First-principles data

formula & space group & case & functional & remark & atomic volume [Å³ per atom] & experiment \\
\hline
H1 Sn1 & No. 164 & - & r²SCAN+rVV10 & - & 23 & - \\
cubic BAs & - & under uniaxial strain of +1% in the [001] direction & DFT (PBEsol) & - & 14 & unstrained BAs (F-43m): volume = 13.63 Å³/atom (diffraction) \\
Cd1 Te2 Zn1 & No. 25 & biaxially strained by -1% in the (001) plane & r2SCAN meta-GGA & - & 32 & - \\
Pt & Fm-3m & - & DFT-LDA & - & 15 & volume = 15.09 Å³/atom (diffraction) \\
Ruddlesden-Popper Sr3Fe2O6 & No. 139 & - & rigid-ion Morse (force field) & not the ground state & 14 & - \\
ReAg8 & I4/mmm & - & r2SCAN meta-GGA & - & 17 & - \\
Ge1 Si2 & No. 164 & biaxially strained by +1.5% in the (0001) plane & SCAN+rVV10 & - & 21 & - \\
SrMg2Ti2O7 & Imm2 & at 12 GPa & r²SCAN+rVV10 & - & 10 & - \\
BaMg2Ag4 & I4/mmm & - & vdW-DF2 & - & 25 & - \\
Cr1 Ge1 Zr1 & No. 139 & - & SevenNet-0 (machine-learned potential) & - & 16 & - \\
Cd3 S2 Te2 Zn1 & No. 8 & - & PET-MAD-S 1.6+D3(BJ) (machine-learned potential) & - & 28 & - \\
Br1 F6 Rb1 & No. 166 & - & r²SCAN+D3(BJ)-ATM & - & 16 & - \\
Al6 As1 P3 Sb2 & No. 156 & - & PET-MAD-S 1.6 (machine-learned potential) & - & 24 & - \\
Mo1 N1 Zr1 & No. 129 & - & MACE-MPA-0 (machine-learned potential) & - & 14 & - \\
MnPd8 & I4/mmm & - & r2SCAN meta-GGA & - & 15 & - \\
In1 P1 & - & - & DFT (PBEsol) & - & 25 & volume = 25.27 Å³/atom (diffraction) \\